AgPbTeF (space group No. 129) by WC => calculated smallest direct gap 1.388 eV
Ru4Si3Ge (space group R3) by TASK => calculated smallest direct gap 0.388 eV
C3Si (space group Pmma), +3% biaxial strain in the (001) plane by LDA => calculated smallest direct gap 0.578 eV
ZrPtS3Se (space group Cm), on the lattice of ZrSnS3Se by SCAN+rVV10 => calculated smallest direct gap 0.832 eV
LiZn2GaS4 (space group I-42m), -1.6% biaxial strain in the (100) plane by r2SCAN => calculated smallest direct gap 3.153 eV
Sr2Ta2O7 (space group No. 36), +2% isotropic strain within the (001) plane by M06-SX => calculated smallest direct gap 4.877 eV [expt.: unstrained Sr2Ta2O7 (Cmcm): band gap = 4.6 eV]
HI3 (space group No. 11), at a pressure of 3 GPa by sX-LDA => calculated smallest direct gap 0.770 eV
BaSrGa2H10 (space group No. 44) by PBEsol+D3 => calculated smallest direct gap 3.356 eV
Rb2CuAuCl2Br4 (space group No. 139), at a pressure of 1 GPa by GW (G0W0 from HSE06) => calculated smallest direct gap 1.134 eV
Ba6MoWO12 (space group No. 148) by DD-PBE0 => calculated smallest direct gap 4.643 eV
BeMg6Te7 (space group No. 146) by PBEsol => calculated smallest direct gap 2.424 eV
orthorhombic LaTaO4, +3% strain applied along the [100] axis by HSE06 => calculated smallest direct gap 4.740 eV